Formula	Space group	System	Method	Remark	Highest Γ-point phonon frequency [cm^-1]	lab value
CaZr2Co2	I4/mmm	-	DFT-r2SCAN	without LO-TO splitting	264	-
AgHg2InS4	I-42m	-	DFT-PBEsol	without LO-TO splitting	298	-
AlNbO4	Pnc2	-	DFT-r2SCAN	without LO-TO splitting	883	-
BaCaSn2Te4	P2/m	-	PET-OMAD-S (machine-learned potential)	without LO-TO splitting	159	-
ordered Bi2S0.5Se2.5	C2/m	-	DFT-PBEsol	without LO-TO splitting	199	-
alpha-Sb2Te3	-	+3.6% shear strain between [11-20] and [0001]	rVV10	without LO-TO splitting	156	unstrained Sb2Te3 (rhombohedral, R-3m): highest zone-centre phonon = 165 cm⁻¹ (Raman spectroscopy)
RbLiSnCl6	P312	-	PET-OMat-S (machine-learned potential)	without LO-TO splitting	300	-
Cd2HgSeTe2	Cm	+3.38% shear strain between [001] and [010]	DFT-r2SCAN	without LO-TO splitting	173	-